DFT results

cubic YSe in F-43m by BLYP => density of states N(E) averaged over approximately E_F ± 0.2 eV 0.673 states/eV per atom, mean Fermi velocity ⟨v_F⟩ 4.713 10⁵ m/s, Hill shear modulus 9.22 GPa, Hill Young's modulus E_H 25.93 GPa, relative energy (rocksalt phase = 0) 263.5 meV per atom, VRH Poisson's ratio 0.406
L12 Mn3Ge in Pm-3m by LDA => density of states N(E) averaged over approximately E_F ± 0.2 eV 1.127 states/eV per atom, mean Fermi velocity ⟨v_F⟩ 1.998 10⁵ m/s, DOS spin polarization near E_F 65.17 %, largest atomic spin magnetic moment 1.510 μB; vs experimental value: ordered moment = 0.87 μB (powder, for Mn, saturation magnetisation per Mn)
Y3FeGa5 in P-62m by HISS => density of states N(E) averaged over approximately E_F ± 0.2 eV 0.273 states/eV per atom, DOS spin polarization near E_F 12.00 %, largest atomic spin magnetic moment 3.202 μB
CaMg in Pm-3m by HSE06 => density of states N(E) averaged over approximately E_F ± 0.2 eV 0.740 states/eV per atom, mean Fermi velocity ⟨v_F⟩ 6.877 10⁵ m/s, Hill shear modulus 15.54 GPa, Hill Young's modulus E_H 38.70 GPa, C11 34.24 GPa, C12 20.87 GPa